r²SCAN+rVV10 run on PtNiCu₆ in #123 finished: density of states within about 0.2 eV of the Fermi energy = 0.501 states/eV per atom
HSE12s+SOC run on BaAg₂Si₂ in #139, on the lattice of BaAg2Ge2 finished: density of states within about 0.2 eV of the Fermi energy = 0.332 states/eV per atom
GAM run on Ga3PSb2 in P3m1, on the lattice of Ga3PAs2 finished: density of states within about 0.2 eV of the Fermi energy = 0.034 states/eV per atom
LDA run on Sc3Al in Pm-3m finished: density of states within about 0.2 eV of the Fermi energy = 1.332 states/eV per atom, Fermi velocity averaged over the Fermi surface = 2.390 10⁵ m/s
HSE06 run on In2GaAs2Sb in P3m1, +1.6% uniaxial strain along [0001] finished: density of states within about 0.2 eV of the Fermi energy = 0.037 states/eV per atom
r²SCAN-L run on GaSbNP in #156 finished: density of states within about 0.2 eV of the Fermi energy = 0.347 states/eV per atom
r2SCAN run on Ca₂Cu₃ in #71 finished: density of states within about 0.2 eV of the Fermi energy = 0.496 states/eV per atom, polarization-averaged intraband plasma energy = 4.917 eV, direction-averaged ρλ = 13.26 10⁻¹⁶ Ω m²
MVS run on Ga4N3As in P3m1, +1.5% uniaxial strain along [1-100] finished: density of states within about 0.2 eV of the Fermi energy = 0.054 states/eV per atom
WC run on BaRh₂O₆ in #162 finished: density of states within about 0.2 eV of the Fermi energy = 0.658 states/eV per atom
PBEsol run on Ca2Al2In in Immm, on the lattice of Ca2Zn2In finished: density of states within about 0.2 eV of the Fermi energy = 0.657 states/eV per atom, polarization-averaged intraband plasma energy = 4.843 eV, direction-averaged ρλ = 13.53 10⁻¹⁶ Ω m²
r2SCAN run on Nb3Rh in Pm-3n, -1% biaxial strain in the (111) plane finished: density of states within about 0.2 eV of the Fermi energy = 0.667 states/eV per atom, E_strained − E_unstrained = 3.171 meV atom⁻¹, average in-plane stress (σxx + σyy)/2 (tensile > 0) = -3.005 GPa
PBEsol run on TiTaGaC in #164 finished: density of states within about 0.2 eV of the Fermi energy = 0.289 states/eV per atom
HSE06 run on Sc₃Ru₂Ni in #123 finished: density of states within about 0.2 eV of the Fermi energy = 0.306 states/eV per atom
HISS run on TiRh2Al3 in P4/mmm, +1.5% biaxial strain in the (001) plane, other dimensions held finished: density of states within about 0.2 eV of the Fermi energy = 0.264 states/eV per atom, E_strained − E_unstrained = 8.220 meV atom⁻¹, average in-plane stress (σxx + σyy)/2 (tensile > 0) = 5.954 GPa
r2SCAN run on TaWSi₂C₄ in #156 finished: density of states within about 0.2 eV of the Fermi energy = 0.285 states/eV per atom
PBEsol+SOC run on PtCu₂In in #123 finished: density of states within about 0.2 eV of the Fermi energy = 0.392 states/eV per atom
LDA run on PtPd₆Ag in #225, on the lattice of PtPd6Cu finished: density of states within about 0.2 eV of the Fermi energy = 1.471 states/eV per atom
r²SCAN+SOC run on AlB2-type CrB2 in P6/mmm, +0.75% shear strain between [1-100] and [11-20] finished: density of states within about 0.2 eV of the Fermi energy = 0.399 states/eV per atom, largest on-site spin moment = 2.164 μ_B, highest atom-resolved orbital moment mL in absolute value = 0.010 μ_B [observed: unstrained CrB2 (hexagonal C32 (AlB2-type), P6/mmm): ordered moment = 0.5 μB (single crystal, for Cr, neutron scattering)]
PBEsol run on Nb₂RhNiCu₂Al₂ in #115 finished: density of states within about 0.2 eV of the Fermi energy = 0.419 states/eV per atom, modulus of rigidity (Hill average) = 48.91 GPa, aggregate Young's modulus Y (VRH) = 135.1 GPa, C11 = 284.4 GPa, C12 = 105.9 GPa, C13 = 177.8 GPa
r²SCAN+rVV10 run on MoO2I2 in C2/c, at 4 GPa finished: density of states within about 0.2 eV of the Fermi energy = 0.124 states/eV per atom
r²SCAN-L run on ordered Zr₀.₅Ti₀.₅Te₂ in #10 (remark: doubtful) finished: density of states within about 0.2 eV of the Fermi energy = 0.331 states/eV per atom
LDA run on CaAl3Au4 in P4/mmm finished: density of states within about 0.2 eV of the Fermi energy = 0.341 states/eV per atom
LDA run on SrMgCd₂Zn₂ in #164 finished: density of states within about 0.2 eV of the Fermi energy = 0.454 states/eV per atom
PBEsol run on Sr₂CuO₄ in #139 finished: density of states within about 0.2 eV of the Fermi energy = 0.590 states/eV per atom
optB86b-vdW run on SnTi₂S₂Se₄ in #5 finished: density of states within about 0.2 eV of the Fermi energy = 0.287 states/eV per atom
HSE12 run on AgPtNiZn in I-4m2 finished: density of states within about 0.2 eV of the Fermi energy = 0.324 states/eV per atom, Fermi velocity averaged over the Fermi surface = 9.528 10⁵ m/s
r²SCAN+D3(BJ) run on rock-salt columbium carbide, -1% biaxial strain in the (110) plane finished: density of states within about 0.2 eV of the Fermi energy = 0.342 states/eV per atom, Fermi velocity averaged over the Fermi surface = 8.554 10⁵ m/s, polarization-averaged intraband plasma energy = 7.797 eV, direction-averaged ρλ = 7.061 10⁻¹⁶ Ω m², E_strained − E_unstrained = 4.483 meV atom⁻¹, average in-plane stress (σxx + σyy)/2 (tensile > 0) = -6.633 GPa
r²SCAN+SOC run on Au₂Zn in #36 finished: density of states within about 0.2 eV of the Fermi energy = 0.270 states/eV per atom
HSE06 run on SrYZn4 in Immm finished: density of states within about 0.2 eV of the Fermi energy = 0.574 states/eV per atom
r2SCAN run on AgHfPd in #129 (remark: doubtful: the average over energy may be far from the value at the Fermi level itself, and can even change the other way) finished: density of states within about 0.2 eV of the Fermi energy = 0.554 states/eV per atom
optPBE-vdW run on LaYGe₂ in #38 finished: density of states within about 0.2 eV of the Fermi energy = 0.716 states/eV per atom, Fermi velocity averaged over the Fermi surface = 3.322 10⁵ m/s
BEEF-vdW run on Ca₃In₂Al in #123 finished: density of states within about 0.2 eV of the Fermi energy = 0.506 states/eV per atom